Computed values

Task: estimate the HISS result for MgCdAl4O8 [F-43m].
Answer: calculated direct band gap 6.458 eV

Q: What does DD-RSH-CAM give for monoclinic ordered Ga0.25Al0.75As [Cm, no. 8]?
A: The calculated direct band gap is 1.914 eV.
Measurements on Ga0.25Al0.75As (alloy, F-43m) find a smallest direct gap of 2.42 eV (300 K, Schottky barrier photoresponse).

Q: What does r2SCAN give for inverse spinel cadmium stannate [Imma, no. 74]?
A: The calculated direct band gap is 0.863 eV.

Task: estimate the AM05 result for tetragonal Mg2ZnO3 [I4/mmm, no. 139] (-1.6% uniaxial strain along [001]).
Answer: calculated direct band gap 3.341 eV

Q: What does r2SCAN give for trigonal ordered GaP0.25As0.75 [P3m1, no. 156]?
A: The calculated direct band gap is 1.109 eV.
When GaP0.25As0.75 (alloy, F-43m) is measured, the band gap is 1.72 eV (film, photoluminescence).

Q: What does r²SCAN+D4 give for Rb2BiIO6 [Fm-3m]?
A: The calculated direct band gap is 2.037 eV.

Q: What does mBJ give for orthorhombic Sr2CdAsSb [Cmc21, no. 36]?
A: The calculated direct band gap is 1.047 eV.

Q: What does r²SCAN+rVV10 give for LaAgMo2O8 [I-4] (-1.5% biaxial strain in the (001) plane)?
A: The calculated direct band gap is 2.716 eV.